{"formula": "Al6Sb5As", "sg": "Pm", "case": "+3% uniaxial strain along [100], other dimensions held", "xc": "HSE06@PBE", "calculated band gap [eV]": 1.21}
{"formula": "TiPtSi", "sg": "F-43m", "case": "-2.4% biaxial strain in the (001) plane", "xc": "PBE", "calculated band gap [eV]": 0.77}
{"formula": "Sc2B2SbP3", "sg": "Fmm2", "xc": "PBEsol", "density [g/cm³]": 3.732, "mean distance to the nearest neighbour [Å]": 2.151, "lattice constant a [Å]": 6.396, "lattice constant b [Å]": 7.040, "lattice constant c [Å]": 12.90, "mean distance from the Sc site to its 4 nearest neighbours [Å]": 2.663}
{"formula": "In3PSb2", "sg": "P3m1", "xc": "PBEsol", "density of states within about 0.2 eV of the Fermi level [states/eV per atom]": 0.055, "shear modulus (Hill average) [GPa]": 22.13, "Young's modulus (Hill average) [GPa]": 57.57, "elastic constant C11 [GPa]": 80.42, "elastic constant C12 [GPa]": 33.39, "elastic constant C13 [GPa]": 28.69}
{"formula": "W3S5Se", "case": "ultrathin sheet, +2.25% uniaxial strain along a shortest lattice vector", "xc": "BLYP", "hole mass (harmonic mean over directions) [m_e]": 2.388}
{"formula": "wurtzite indium monoarsenide", "sg": "P63mc", "case": "-1.5% biaxial strain in the (0001) plane", "xc": "PET-OMAD-S (machine-learned potential)", "lowest optical phonon at the zone centre (negative if imaginary) [cm⁻¹]": 37.15}
{"formula": "scandium(III) nitride", "sg": "P63/mmc", "case": "+1.5% biaxial strain in the (0001) plane, other dimensions held", "measured": "unstrained ScN (Fm-3m): band gap = 0.9 eV", "xc": "LDA", "calculated band gap [eV]": 0.29}
{"formula": "In6P5As", "sg": "C222", "case": "-0.8% biaxial strain in the (001) plane", "xc": "GFN1-xTB (tight binding)", "remark": "without LO-TO splitting", "highest zone-center phonon frequency [cm-1]": 347}
{"formula": "CdHgSTe", "sg": "P3m1", "xc": "r2SCAN+SOC", "remark": "without LO-TO splitting", "highest zone-center phonon frequency [cm-1]": 255}
{"formula": "ordered GaP0.6As0.4", "sg": "R3m", "case": "-1.2% biaxial strain in the (0001) plane", "measured": "GaP0.6As0.4 (alloy, F-43m): smallest direct gap = 2.16 eV (polycrystal, 1e+17 carriers per cm³, 300 K, electroreflectance)", "xc": "PW91", "calculated smallest direct gap [eV]": 1.047}
{"formula": "AgScO2", "sg": "P63/mmc", "xc": "HSEsol", "calculated smallest direct gap [eV]": 4.151}
{"formula": "AgCu5Sn2", "sg": "Pm", "xc": "SevenNet-0 (machine-learned potential)", "shear modulus (Hill average) [GPa]": 18.92, "Young's modulus (Hill average) [GPa]": 53.57, "Poisson's ratio (Hill average)": 0.416, "longitudinal speed of sound in a polycrystal [km/s]": 3.824, "transverse speed of sound in a polycrystal [km/s]": 1.452, "elastic Debye temperature [K]": 197.4}
{"formula": "Mn2AsBr", "sg": "P3m1", "case": "at 1 GPa", "xc": "r2SCAN+rVV10", "net magnetic moment [μB/atom]": 0.00}
{"formula": "W4Mo", "sg": "R-3m", "case": "+2% biaxial strain in the (0001) plane, other dimensions held", "xc": "PBE", "density of states within about 0.2 eV of the Fermi level [states/eV per atom]": 0.468}
{"formula": "NaKGeF6", "sg": "F-43m", "xc": "PET-MAD-S 1.6 (machine-learned potential)", "formation energy [eV/atom]": -2.97}
{"formula": "A15 trichromium silicide", "case": "-1.2% biaxial strain in the (111) plane", "measured": "unstrained Cr3Si (Pm-3n): volume = 11.81 Å³/atom (diffraction)", "xc": "PET-OMAD-S (machine-learned potential)", "volume [Å³/atom]": 11.0}